SnSiGe2 (C2/m), biaxially strained by -2% in the (001) plane by GFN1-xTB (tight binding) → mean atomic volume 25 A^3/atom
Zn3SSe2 (Cmcm) by PBE → mean atomic volume 28 A^3/atom
Nb (Fm-3m) by GFN1-xTB (tight binding) → mean atomic volume 19 A^3/atom [experiment: Nb (Im-3m): volume = 17.98 Å³/atom (diffraction)]
InAlTe2 (R-3m), -1.2% uniaxial strain along [11-20] by PBE → mean atomic volume 29 A^3/atom
lead tin sulfide (PbSnS2) (P3m1) by rev-vdW-DF2 → mean atomic volume 32 A^3/atom
Ba3B2As4 (P212121) by PBEsol → mean atomic volume 30 A^3/atom
bismuth aluminum gallium oxide (Bi2AlGaO6) (R-3), at p = 15 GPa by PBE → mean atomic volume 11 A^3/atom
B20 MnSi (P213), uniaxial strain ε = +1.6% along [111] by LDA → mean atomic volume 11 A^3/atom [experiment: unstrained MnSi (P213): volume = 11.84 Å³/atom (diffraction)]
gold carbide (AuC6) (P6/mmm) by optB88-vdW (remark: doubtful: it relaxed to a cell whose proportions differ from the given one's by over 8%) → mean atomic volume 14 A^3/atom
CdI2-type SiS2 (P-3m1) by PBE+D3(BJ) → mean atomic volume 18 A^3/atom [experiment: SiS2 (I-42d): volume = 21.34 Å³/atom (diffraction)]
ruthenium cobalt nickel silicide (RuCoNi2Si8) (Cm), uniaxial strain ε = +1% along [100] by SevenNet-0 (machine-learned potential) → mean atomic volume 14 A^3/atom
PtBi2 (P31m) by r2SCAN → mean atomic volume 27 A^3/atom [experiment: PtBi2 (Pa-3): volume = 25.08 Å³/atom (diffraction)]
indium aluminum oxide (InAlO3) (R3c), biaxially strained by +1% in the (11-20) plane by MACE-MPA-0+D3(BJ) (machine-learned potential) → mean atomic volume 10 A^3/atom
indium gallium oxide (In3GaO6) (R3), biaxially strained by -2.4% in the (11-20) plane by PBEsol → mean atomic volume 12 A^3/atom
Si5C4Ge (Cm), biaxially strained by +0.8% in the (001) plane by PBEsol → mean atomic volume 12 A^3/atom
calcite-type VBO3, biaxially strained by -1% in the (0001) plane by PBE → mean atomic volume 9 A^3/atom [experiment: unstrained VBO3 (R-3c): volume = 8.64 Å³/atom (diffraction)]
AlB3N4 (Imm2), at p = 0.5 GPa by MACE-MPA-0+D3(BJ) (machine-learned potential) → mean atomic volume 9 A^3/atom
SiC (P3m1), +1.2% biaxial strain in the (10-10) plane by GFN1-xTB (tight binding) → mean atomic volume 11 A^3/atom [experiment: unstrained SiC (27-layer polytype, R3m): volume = 10.34 Å³/atom (diffraction)]
delafossite PdCoO2 (R-3m), -1.2% uniaxial strain along [11-20] by PET-OMAD-S (machine-learned potential) → mean atomic volume 10 A^3/atom
GeSnSSe (R3m), at 2 GPa by PBEsol → mean atomic volume 22 A^3/atom
bismuth selenide (Bi4Se3) (R-3m) by WC → mean atomic volume 30 A^3/atom [experiment: volume = 30.08 Å³/atom (diffraction)]
Pb2SnTiO6 (Pmm2) by PBEsol → mean atomic volume 13 A^3/atom
intermetallic TaRhCo2 (P4/mmm) by PBE → mean atomic volume 13 A^3/atom
lead cadmium selenide (PbCd3Se4) (Cm), biaxially strained by -2.4% in the (100) plane by LDA → mean atomic volume 27 A^3/atom
manganese gold indium carbide (Mn6AuInC2) (P4/mmm) by PBE → mean atomic volume 12 A^3/atom
intermetallic Fe5Co2Pd2Ni (Amm2), uniaxial strain ε = -1% along [100] by EAM (force field) (remark: doubtful: it relaxed to a cell whose proportions differ from the given one's by over 8%) → mean atomic volume 12 A^3/atom
hexagonal MoP, uniaxial strain ε = -0.8% along [0001] by PBEsol → mean atomic volume 14 A^3/atom [experiment: unstrained MoP (P-6m2): volume = 14.35 Å³/atom (diffraction)]
pyrite-type NiS2 (Pa-3), +1% biaxial strain in the (001) plane by LDA → mean atomic volume 14 A^3/atom [experiment: unstrained NiS2 (Pa-3): volume = 15.24 Å³/atom (135 K, diffraction)]
tungsten molybdenum sulfide (WMoS4) (P-3m1) by GFN1-xTB (tight binding) (remark: doubtful: it relaxed to a cell whose proportions differ from the given one's by over 8%) → mean atomic volume 17 A^3/atom
In3Ga3PAs5 (Pmm2), uniaxial strain ε = +0.75% along [001] by PET-OMat-S (machine-learned potential) → mean atomic volume 26 A^3/atom
vanadium molybdenum carbide (VMoC2) (R-3m), at p = 9 GPa by PET-MAD-S 1.6 (machine-learned potential) → mean atomic volume 9 A^3/atom
NaBiO3 (R3c), started as Cc by PBEsol → mean atomic volume 13 A^3/atom [experiment: NaBiO3 (R-3): volume = 14.31 Å³/atom (diffraction)]